With r2SCAN, we obtain for B3GaAlSb5 (R3m) a volume of 22.3 Å³ per atom.

With r2SCAN, we obtain for cubic Ba$_3$Mg$_5$Ge$_4$ (P$\bar{4}$3m) a volume of 30.0 Å³ per atom.

Calculations on double perovskite Sr2AlTaO6 (Fm-3m) with LDA yield a volume of 11.5 Å³ per atom.

Calculations on rhombohedral In$_3$GaP$_3$Sb (R3m) (+1.5% [1$\bar{1}$00] uniaxial strain) with PBE0 yield a volume of 26.6 Å³ per atom.

With HSE06, we obtain for tetragonal Pt$_8$NiPd (P4/m) (remark: doubtful) a volume of 15.0 Å³ per atom.

With PET-OMat-S (machine-learned potential), we obtain for InGaAl2P2Sb2 (P2) a volume of 26.6 Å³ per atom.

With MACE-MPA-0 (machine-learned potential), we obtain for MoNiAl2 (Fm-3m) a volume of 13.2 Å³ per atom.

With r2SCAN+SOC, we obtain for AgAl7 (Fmmm) a volume of 16.2 Å³ per atom.

Calculations on rhombohedral YC (R$\bar{3}$m) with r2SCAN yield a volume of 16.7 Å³ per atom.

With PET-OMat-S (machine-learned potential), we obtain for Mg3ZnO4 (Imm2) (at 4 GPa) a volume of 11.2 Å³ per atom.

Calculations on cubic BaSrOsH$_6$ (F$\bar{4}$3m) with HISS yield a volume of 13.3 Å³ per atom.

With r2SCAN, we obtain for fergusonite LuNbO$_4$ (C2/c) (+1% isotropic strain within the (001) plane) a volume of 12.0 Å³ per atom.

Calculations on orthorhombic Pt$_3$Zn (Fmmm) with r2SCAN yield a volume of 14.9 Å³ per atom. When Pt3Zn (Pm-3m) is measured, the volume is 14.75 Å³/atom (diffraction).

Calculations on monoclinic Al$_3$PAsSb (Cm) (at a pressure of 1.5 GPa) with HSE06 yield a volume of 23.5 Å³ per atom.

Calculations on trigonal CV$_2$ (P$\bar{3}$m1) with PET-MAD-S 1.6 (machine-learned potential) yield a volume of 10.7 Å³ per atom. Experiment gives CV2 (Pbcn) a volume of 10.99 Å³/atom (diffraction).

With HSE06, we obtain for orthorhombic MoV$_2$TaC$_4$ (Pmm2) a volume of 9.7 Å³ per atom.

With HSE06, we obtain for AgHg2GaTe4 (I-42m) a volume of 33.1 Å³ per atom.

With MS0, we obtain for monoclinic NaSr$_2$LaSe$_4$ (P2/m) a volume of 29.6 Å³ per atom.

With r2SCAN, we obtain for cubic Ru$_3$Pt (Pm$\bar{3}$m) a volume of 14.0 Å³ per atom.

With r2SCAN+D3(BJ)-ATM, we obtain for cubic TiPtAl$_2$ (Fm$\bar{3}$m) a volume of 14.8 Å³ per atom.

With r2SCAN, we obtain for rhombohedral Pb$_3$SnSe$_4$ (R$\bar{3}$m) a volume of 28.9 Å³ per atom.

Calculations on rhombohedral PtSe$_2$ (R$\bar{3}$m) with r2SCAN+D3(BJ) yield a volume of 22.5 Å³ per atom. As measured, PtSe2 (P-3m1) has a volume of 20.18 Å³/atom (diffraction).

With vdW-DF3-opt1, we obtain for monoclinic Ba$_2$ICl$_3$ (Cm) a volume of 33.7 Å³ per atom.

Calculations on orthorhombic TiMoGe$_2$Si$_2$ (Amm2) with PBEsol yield a volume of 14.3 Å³ per atom.